{"compound": "Li7Lu7Cd2O16", "space_group": "Cm", "method": "HSE06 hybrid DFT", "formation energy [eV/atom]": -2.75}
{"compound": "PuNbO4", "space_group": "C2/c", "method": "r2SCAN meta-GGA", "theoretical least direct gap [eV]": 0.76}
{"compound": "BeMnGeTe4", "space_group": "I-4", "method": "r2SCAN+rVV10", "volume [Å³/atom]": 29.1}
{"compound": "TcBe2", "space_group": "P63/mmc", "method": "r2SCAN meta-GGA", "formation energy [eV/atom]": -0.42}
{"compound": "BiO2", "space_group": "C2/c", "method": "r2SCAN+rVV10", "bulk modulus [GPa]": 93}
{"compound": "RbTiCl3", "space_group": "P63/mmc", "method": "r2SCAN meta-GGA", "volume [Å³/atom]": 26.5}
{"compound": "MoFeGa4", "space_group": "F222", "method": "r2SCAN meta-GGA", "magnetic moment [μB/atom]": 0.33}
{"compound": "Pt3TeBr4Cl2", "space_group": "Pm", "method": "rev-vdW-DF2", "formation energy [eV/atom]": -0.27}
{"compound": "LiAl(CO3)2", "space_group": "R-3", "method": "r2SCAN+rVV10", "magnetic moment [μB/atom]": 0.00}
{"compound": "Pb2AlOsO6", "space_group": "R-3", "method": "r2SCAN meta-GGA", "formation energy [eV/atom]": -1.68}
{"compound": "Fe2AsO6", "space_group": "Pmn21", "method": "r2SCAN+U", "largest atomic moment [μB]": 3.77, "magnetisation [T]": 0.00, "size of the spin polarisation at Fermi level [%]": 0.0, "lead of parallel spins over the best other order [meV per magnetic atom]": -9.9}
{"compound": "KCoFe3O7", "space_group": "P3", "system": "element: Co", "method": "PBEsol+U+V", "mean U by linear response [eV]": 7.64, "mean V to the ligands by linear response [eV]": 1.76, "d share of the valence-band top by PBEsol+U+V [%]": 14}
{"compound": "SeS2", "space_group": "C2", "method": "r2SCAN+rVV10", "remark": "the crystal is unstable", "energy given off on taking up O2 [eV per molecule]": 3.25}
{"compound": "TaO2Br2", "space_group": "P-1", "method": "r2SCAN+rVV10", "formation energy [eV/atom]": -2.00}
{"compound": "NaCl", "space_group": "R3m", "method": "DFT-LDA", "magnetic moment [μB/atom]": 0.00}
{"compound": "FeF2", "space_group": "C2/m", "method": "PBE+U", "largest atomic moment [μB]": 3.44, "magnetisation [T]": 0.40, "lead of parallel spins over the best other order [meV per magnetic atom]": -22, "measured": "FeF2 (amorphous): saturation moment per atom = 1.3 μB (film, approximate; saturated at high field, below 21 K, magnetization); FeF2 (rutile, P42/mnm): ordered moment = 4.05 μB (powder, for Fe, neutron diffraction)"}
{"compound": "ThIrGe2Si", "space_group": "Imm2", "method": "r2SCAN meta-GGA", "formation energy [eV/atom]": -0.71}
{"compound": "NbTe2I2", "space_group": "C2/m", "method": "HSE06 hybrid DFT", "theoretical band gap [eV]": 1.02}
{"compound": "RbTl2I3", "space_group": "Fmmm", "method": "DFT (PBE)", "magnetic moment [μB/atom]": 0.00}
{"compound": "spinel CdAl2S4", "method": "DFT (PBE)", "formation energy [eV/atom]": -0.97}
{"compound": "K4ZnBi2", "space_group": "C2221", "method": "HSE06 hybrid DFT", "theoretical band gap [eV]": 0.98}
{"compound": "WMoC", "space_group": "P213", "method": "DFT (PBE)", "density [g/cm³]": 13.06, "cohesive energy [eV/atom]": 7.36, "states at Fermi level [per eV per atom]": 0.67}
{"compound": "PdNb2S4", "space_group": "Pbam", "method": "r2SCAN+rVV10", "magnetic moment [μB/atom]": 0.00}
{"compound": "KNiCoS2", "space_group": "I-4m2", "method": "r2SCAN meta-GGA", "formation energy [eV/atom]": -0.75}
{"compound": "CaY2Ir6", "space_group": "I41/amd", "method": "DFT (PBE)", "formation energy [eV/atom]": -0.70}
{"compound": "YbPdAl2", "space_group": "Cmcm", "system": "no spin", "method": "r2SCAN meta-GGA", "bulk modulus [GPa]": 77}
{"compound": "MnTcO3", "space_group": "R3c", "system": "double counting: following, kelvin: 600", "method": "PBEsol+DMFT at 600 K, paramagnetic", "gap of the paramagnet by DMFT [eV]": 1.6, "paramagnet's largest lasting local moment along one axis by DMFT [μB]": 4.8, "largest instantaneous local moment along one axis by DMFT [μB]": 4.84}
{"compound": "Tl2Te3", "space_group": "C2/c", "method": "r2SCAN meta-GGA", "magnetic moment [μB/atom]": 0.00}
{"compound": "LaYIr3Si", "space_group": "R-3m", "method": "r2SCAN meta-GGA", "magnetic moment [μB/atom]": 0.00}
{"compound": "MgMn2FeO4", "space_group": "Pc", "method": "r2SCAN+U", "largest atomic moment [μB]": 4.21, "magnetisation [T]": 0.00, "lead of parallel spins over the best other order [meV per magnetic atom]": -52}
{"compound": "Li4CoMn2N3", "space_group": "C2", "method": "r2SCAN+rVV10", "formation energy [eV/atom]": -0.41}
{"compound": "UMnB4", "space_group": "Cmmm", "method": "r2SCAN meta-GGA", "largest atomic moment [μB]": 1.69, "magnetisation [T]": 0.00, "size of the spin polarisation at Fermi level [%]": 0.0}